First-principles data

PBE0@PBE predicts that cubic BaZrO3 (Pm-3m) (+1.2% uniaxial strain along [001]) has a computed band gap Eg of 5.70 eV. In the lab, unstrained BaZrO3 (Pm-3m) shows a band gap of 5.1 eV (powder, UV-vis diffuse reflectance).